Calculated properties

θ-CuAl2 / optB88-vdW / lattice parameter a: 6.088 Å / c: 4.845 Å; vs expt.: a = 6.064, c = 4.874 Å (C16, Kossel technique)
cubic LaRu4Sb12 in Im-3, cubic / revPBE / modulus of elasticity in shear (isotropic): 48.0 GPa / E (polycrystalline average): 122 GPa / Poisson coefficient ν in the isotropic approximation: 0.274 / elastic stiffness coefficient c11: 180 GPa / elastic stiffness coefficient c12: 45.1 GPa / elastic stiffness coefficient c13: 45.1 GPa; vs expt.: C11 167.6 GPa (single crystal, 77 K, ultrasound)
tetragonal Cs2PdSe8 in I4_1/acd, tetragonal / PBE0 / lattice parameter a: 15.251 Å / c: 13.407 Å
trigonal EuCd2P2 in P-3m1, trigonal / r2SCAN+rVV10 / ΔHf: -0.8 eV atom⁻¹
alpha-KYbW2O8 / HSE06+D3 / spin moment per Yb atom: 0.99 μ_B
zinc-blende ZnSe / r2SCANh (remark: of the electrons alone, at long wavelengths) / refractive index n: 2.46 / Δn: 0.000; vs expt.: refractive index 2.4 (infrared)
γ′-Fe4N / OFR2 / atomic volume: 11 Å3/atom; vs expt.: Fe4N (P-43m): volume 10.89 Å³/atom (diffraction)
hexagonal Nd3Ga3Ge2O10S3 in P-62c, hexagonal / BLYP / lattice parameter a: 10.314 Å / c: 7.503 Å; vs expt.: a = 10.016, c = 7.337 Å (hexagonal, single crystal)